Computed values

GGA-PBEsol run on cubic SrTiO3 (Pm-3m) finished: modulus of rigidity (Hill average) = 117.9 GPa, E_VRH = 291.9 GPa, C11 = 350.5 GPa, C12 = 103.9 GPa, C44 = 114.3 GPa; vs expt.: shear modulus = 112.8 GPa (pulse-echo ultrasonics at ambient conditions), Young's modulus = 285 GPa, C11 = 318.1 GPa (single crystal, 293 K, ultrasonic), C12 = 100.64 GPa (cubic, single crystal, 298 K), C44 = 123.6 GPa (single crystal, 293 K, ultrasonic)